DFT results

tetragonal CrAu6In (P4/mmm) (FM) was studied in WC, where its density of states within about 0.4 eV of the Fermi energy equals 0.434 states/eV per atom, its spin polarization near the Fermi level equals 7.61 % and its maximum spin magnetic moment on a single atom equals 3.438 μ_B. Within SG4, trigonal Ni3Ag6Sn2Bi (P3m1) is found to have a density of states within about 0.4 eV of the Fermi energy of 0.445 states/eV per atom. orthorhombic Ir5RhCo10 (C222) was studied in optPBE-vdW, where its density of states within about 0.4 eV of the Fermi energy equals 1.492 states/eV per atom, its spin polarization near the Fermi level equals -6.89 % and its maximum spin magnetic moment on a single atom equals 1.235 μ_B. tetragonal CrTe (I-4m2) was studied in optB86b-vdW (remark: not the ground state), where its density of states within about 0.4 eV of the Fermi energy equals 0.452 states/eV per atom and its maximum spin magnetic moment on a single atom equals 3.530 μ_B. In the lab, CrTe (NiAs type, P63/mmc) shows an ordered moment of 2.45 μB (for Cr). tetragonal LaFe4Al8 (I4/mmm) (-1.5% (001) biaxial strain) was studied in TM, where its density of states within about 0.4 eV of the Fermi energy equals 0.569 states/eV per atom, its spin polarization near the Fermi level equals -34.79 % and its maximum spin magnetic moment on a single atom equals 1.541 μ_B. hexagonal YHf3N4 (P6_3/mmc) was studied in HSE06, where its density of states within about 0.4 eV of the Fermi energy equals 0.245 states/eV per atom, its G_VRH equals 168.8 GPa, its Hill Young's modulus E_H equals 412.2 GPa, its single-crystal elastic constant C11 equals 465.8 GPa, its single-crystal elastic constant C12 equals 131.8 GPa and its single-crystal elastic constant C13 equals 140.0 GPa. FeN (I4/mmm) was studied in LDA, where its density of states within about 0.4 eV of the Fermi energy equals 1.266 states/eV per atom and its maximum spin magnetic moment on a single atom equals 1.788 μ_B. Within PBEsol, orthorhombic Cr2TaNbC4 (Imma) (Imma site ordering, fraction of unlike pairs = 62%) (remark: not the ground state) is found to have a density of states within about 0.4 eV of the Fermi energy of 0.626 states/eV per atom, a spin polarization near the Fermi level of 35.23 %, a G_VRH of 179.1 GPa, a Hill Young's modulus E_H of 440.6 GPa, a largest normal-mode wavenumber at the simulation cell's Brillouin-zone center of 821.8 cm-1 and a maximum spin magnetic moment on a single atom of 1.687 μ_B. Within r2SCAN, In5BP6 (C2/m) (at 15 GPa) is found to have a density of states within about 0.4 eV of the Fermi energy of 0.297 states/eV per atom. Within r2SCAN, orthorhombic TiSn4 (Cmmm) is found to have a density of states within about 0.4 eV of the Fermi energy of 0.508 states/eV per atom. tetragonal Ba3SrTi4O10 (I4/mmm) was studied in HISS, where its density of states within about 0.4 eV of the Fermi energy equals 0.130 states/eV per atom and its maximum spin magnetic moment on a single atom equals 0.206 μ_B. orthorhombic In5AlP3Sb3 (Amm2) was studied in PBEsol, where its density of states within about 0.4 eV of the Fermi energy equals 0.366 states/eV per atom. tetragonal URh2Si2 (I4/mmm) (+2.4% (110) biaxial strain) was studied in PBEsol, where its density of states within about 0.4 eV of the Fermi energy equals 1.522 states/eV per atom, its maximum spin magnetic moment on a single atom equals 1.760 μ_B, its strain energy equals 23.69 meV per atom and its half-trace of the in-plane stress tensor (compression negative) equals 9.275 GPa. Experiment gives URh2Si2 (I4/mmm) an ordered moment of 1.96 μB (for U, at 4.2 K, by neutron diffraction, on a polycrystal). trigonal ordered RuSi0.5Ge0.5 (P3m1) was studied in optPBE-vdW (remark: doubtful), where its density of states within about 0.4 eV of the Fermi energy equals 0.233 states/eV per atom. CdScPdNi (P-43m) was studied in OFR2, where its density of states within about 0.4 eV of the Fermi energy equals 0.567 states/eV per atom. Within HSE06, rhombohedral ScNb3Co8 (R3m) (remark: doubtful: a missing or small moment may come from starting with too little spin, or none) is found to have a density of states within about 0.4 eV of the Fermi energy of 0.839 states/eV per atom.